First-principles data

anatase HfO2 was studied in PBEsol, where its heat of formation equals -3.63 eV/atom. Experimentally, HfO2 (phase not stated) has a formation enthalpy of -3.965 eV/atom.
Ag6MgCl8 (Fm-3m, no. 225) was studied in PW91, where its hole eff. mass (directional harmonic avg.) equals 0.694 mₑ.
hexagonal V2N was studied in PBEsol, where its heat of formation equals -1.15 eV/atom. Experimentally, it has a formation enthalpy of -264.5 kJ/mol (298 K).
Within SevenNet-l3i5 (machine-learned potential), Zr3Fe6Sn2C (P-3m1) (remark: without LO-TO splitting) is found to have a highest Γ-point phonon frequency of 815 1/cm.
A two-dimensional (2D) nanosheet of ordered GeS0.5Se0.5 (+2% uniaxial strain along a shortest lattice vector) was studied in PBEsol, where its strain energy equals 1.715 meV per atom and its uniaxial stress (tension positive) equals 0.767 N/m.
NbW2VS8 (Pmm2, no. 25) (-0.75% biaxial strain in the (010) plane) was studied in PBE+D3(BJ), where its cell volume per atom equals 17.2 A^3/atom.
wurtzite InN (P63mc, no. 186) was studied in r2SCAN+rVV10, where its cell volume per atom equals 15.5 A^3/atom. In experiments on InN (P63mc), the volume is 15.39 Å³/atom (diffraction).
A sheet of NbVS2Se2 was studied in PBEsol, where its calculated band-gap energy equals 0.00 eV.